Mg3(SO4)2(OH)2 (P43212): theory against experiment

Volume: expt.: 10.53 Å³/atom (293 K, diffraction) | calculated: r²SCAN 10.56 Å³/atom